Compound; Space group; System; experiment; Method; Remark; Calculated bandgap energy [eV]
Si2GeO6; C222; -2.4% biaxial strain in the (001) plane; -; HSE06@PBE; -; 6.39
anatase HfO2; I41/amd; -; HfO2 (phase not stated): band gap = 5.9 eV; HSE06@PBE; -; 6.29
monoclinic ordered Ge0.5Si0.5O2; P2_1; -; -; HSE06@PBE; -; 6.46
monoclinic BiSb3Se2Te4; Cm; +2.25% [010] uniaxial strain; -; HSE06@PBE; doubtful: the step to a band edge, which was taken from another method's bands, may not hold here; 0.00
monoclinic Y2Sc2InN5; Cm; -; -; LDA; -; 0.66
hexagonal ordered Pt2Ge0.5Si0.5; P-6m2; external pressure of 6 GPa; -; r2SCAN; -; 0.00
villiaumite (NaF); -; -; band gap = 11.5 eV (approximate); GW (G0W0@PBE); -; 10.84
rhombohedral PbHgS2; R-3m; external pressure of 8 GPa; -; PBEsol; -; 0.00
fluorite RuO2; -; external pressure of 6 GPa; RuO2 (rutile, P42/mnm) at ambient pressure: band gap = 0 eV (metallic, no gap); PBEsol; -; 0.64
Ca4AsNbS8; C2/m; -; -; HSE06; doubtful: so small a gap may close between the k-points; 0.08
triclinic Mg4HfSnSi2N8; P1; -; -; HSE06@PBE; -; 3.93
orthorhombic ordered Sn0.5Si0.5O2; Cmmm; biaxial ε∥ = +0.5%, (001) plane; -; PBE0@PBE; -; 4.67
tetragonal Pb2ZrSnO6; P4/mmm; -; -; LDA; -; 2.14
HfTi3O8; C2/m; +3% biaxial strain in the (100) plane, other dimensions held; -; PBEsol; -; 1.81
monoclinic ordered Ta0.5Nb0.5B; Cc; -; -; PBEsol; -; 0.00
rhombohedral Hf5SiN8; R-3m; external pressure of 10 GPa; -; HSE06@PBE; -; 2.15
orthorhombic La2PtAlPb2; Imm2; -; -; revPBE; -; 0.00
tetragonal HfGeO4; P-4m2; in the unit cell of HfSnO4; -; RPBE; -; 0.34
trigonal Mg6S3Te2Se; P31m; +1% (0001) biaxial strain, out-of-plane dimension fixed; -; vdW-DF-C09; -; 1.96
WS2; -; nanosheet, in-plane εxx = εyy = -0.5%; -; HSE06; -; 2.50
zinc-blende ZnS; F-43m; -; band gap = 3.66 eV (zincblende, 300 K, direct); HSE06; -; 3.22
trigonal HgSiCS; P3m1; -; -; RPBE; -; 0.20
ScInAlN3; P3m1; -; -; GW (G0W0@PBE); -; 2.72
tetragonal LaPt2Si2; P4/nmm; -; band gap = 0 eV (a metal, no gap); r2SCAN; -; 0.00